| compound | space group | system | lab value | method | remark | result |
|---|---|---|---|---|---|---|
| ordered Mg$_{0.5}$Zn$_{0.5}$O | Cm, no. 8 | (010) biaxial strain, ε = -1% | - | SevenNet-0 (machine-learned potential) | - | ΔE vs. the undeformed cell 1.289 meV per atom; average in-plane stress (tensile positive) -1.657 GPa |
| AlAsIn$_2$Sb$_2$ | P3m1, no. 156 | (0001) biaxial strain, ε = +1.6% | - | PBE | - | ΔE vs. the undeformed cell 4.389 meV per atom; average in-plane stress (tensile positive) 1.345 GPa |
| In (indium) | R-3m, no. 166 | - | In (I4/mmm): volume 26.14 Å³/atom (diffraction) | PBE | doubtful: it relaxed to a cell whose proportions differ from the given one's by over 8% | atomic volume 27.8 A^3/atom |
| anatase titanium dioxide | - | (001)-plane biaxial strain: +2.4%, cell clamped out of plane | unstrained TiO2 (anatase, I41/amd): highest zone-centre phonon 639 cm⁻¹ (powder, Raman) | PBE | without LO-TO splitting | ω$_{max}$(Γ) 544 1/cm |
| Al$_2$BiSb | Pm, no. 6 | Pm ordering, 44% unlike pairs | - | PBE | doubtful: it includes the strain energy of another functional's geometry | formation energy per atom -0.04 eV per atom |
| Sb2WSe6 | Aea2 | - | - | PBEsol | - | formation energy per atom -0.06 eV per atom |
| Pb2HfTiO6 | Pmm2 | - | - | TPSS | doubtful | electron band mass 1.14 mₑ |
| AlGa$_2$LuS$_6$ | R3, no. 146 | - | - | LDA | - | formation energy per atom -1.13 eV per atom |
| Ba$_2$S$_6$SnZr | P4/mmm, no. 123 | - | - | MACE-MPA-0 (machine-learned potential) | - | C$_{44}$ 21.97 GPa |
| NbSi$_4$Ti$_2$Zr | Pmm2, no. 25 | at 5 GPa | - | PBEsol | - | longest Nb–neighbour distance in the first coordination sphere 2.856 Å; volume change -3.377 % |
| fluorite-type Al$_2$Cu | - | - | Al2Cu (I4/mcm): shear modulus 41.4 GPa (4.2 K, ultrasonic pulse-echo), Young's modulus 103 GPa | r²SCAN | - | density of states within about 0.2 eV of the Fermi energy 0.269 states/eV per atom; average Fermi velocity 11.88 10⁵ m/s; isotropic shear modulus μ (Hill approximation) 63.73 GPa; isotropic Young's modulus in the Voigt–Reuss–Hill (VRH) scheme 159.4 GPa; C$_{11}$ 179.2 GPa; C$_{12}$ 70.35 GPa |
| ordered WS$_{1.25}$Se$_{0.75}$ | Pm, no. 6 | (001) biaxial strain, ε = +2% | - | r²SCAN+D3(BJ) | - | atomic volume 19.6 A^3/atom |
| tetragonal chromium monoboride | I4$_1$/amd, no. 141 | uniaxially strained by -0.5% along [100] | - | PBEsol | - | density of states within about 0.2 eV of the Fermi energy 0.516 states/eV per atom; ΔE vs. the undeformed cell 0.340 meV per atom |
| ordered W$_{0.25}$Mo$_{0.75}$S$_2$ | Imm2, no. 44 | (010) biaxial strain, ε = -0.5% | - | PBE+D3(BJ) | - | longest Mo–neighbour distance in the first coordination sphere 2.403 Å; out-of-plane strain ε$_⊥$ for the (010) orientation 0.172 % |
| HfSiO$_4$ (hafnium silicate) | Cmmm, no. 65 | - | - | GLLB-SC | - | directionally averaged hole effective mass (harmonic mean) 2.042 mₑ |
| AlLa$_2$O$_6$Y | P3m1, no. 156 | - | - | PBE | - | calculated E$_g$ 2.52 eV |